## CoTiO3 (R-3)
B3LYP results
local spin moment on Co: 2.58 μB
measured: ordered moment 3.08 μB (for Co, at 1.5 K, by neutron diffraction, on a powder)

## cobalt monophosphide (Pnma, orthorhombic)
rev-vdW-DF2 results
local spin moment on Co: 0.00 μB

## Ba2CoWO6 (Fm-3m, cubic)
B3LYP results
local spin moment on Co: 2.65 μB
measured: ordered moment 2 μB (cubic double perovskite, rock-salt ordered, powder, for Co, 2 K, neutron diffraction)

## cobalt antimonate (P42/mnm, tetragonal)
MS2 results
local spin moment on Co: 2.52 μB
measured: ordered moment 3.3 μB (for Co, give or take 0.2, extrapolated to 0 K, by neutron diffraction)

## beta-cobalt aluminide
vdW-DF2 results
local spin moment on Co: 0.00 μB

## LaCoGe3 (I4mm)
BEEF-vdW results
local spin moment on Co: 0.00 μB

## olivine cobalt orthosilicate
r2SCAN+U results
local spin moment on Co: 2.62 μB
measured: ordered moment 3.3 μB (orthorhombic, for Co, 4.2 K)

## cubic cobalt diselenide
OFR2 results
local spin moment on Co: 0.93 μB

## L21 Co2FeSi
PBE0 results
local spin moment on Co: 1.59 μB
local spin moment on Fe: 3.31 μB
measured: ordered moment 1.2 μB (L2_1 full Heusler, for Co, 300 K, XMCD at L2), ordered moment 2.6 μB (L2_1 full Heusler, for Fe, 300 K, XMCD at L2)

## Co2FeGa (Fm-3m, cubic)
vdW-DF-cx results
local spin moment on Co: 1.20 μB
local spin moment on Fe: 2.76 μB

## Co3O4 (Fd-3m)
MS2 results
local spin moment on Co: 2.31 μB
measured: ordered moment 3.02 μB (normal spinel, for Co)

## cobalt tantalate (P42/mnm, tetragonal)
PBEsol results
local spin moment on Co: 2.44 μB

## perovskite KCoF3 (Pm-3m)
r2SCANh results
local spin moment on Co: 2.62 μB
measured: ordered moment 3.33 μB (powder, for Co, neutron diffraction)

## cobalt monoboride (Pnma, orthorhombic)
LAK results
local spin moment on Co: 1.03 μB

## shandite Co3Sn2S2
HSEsol results
local spin moment on Co: 1.22 μB
measured: ordered moment 0.32 μB (rhombohedral shandite-type, kagome Co layers, single crystal, for Co, 2 K, bulk magnetization)

## spinel CoCr2O4 (Fd-3m)
PBEsol results
local spin moment on Co: 2.15 μB
local spin moment on Cr: 2.23 μB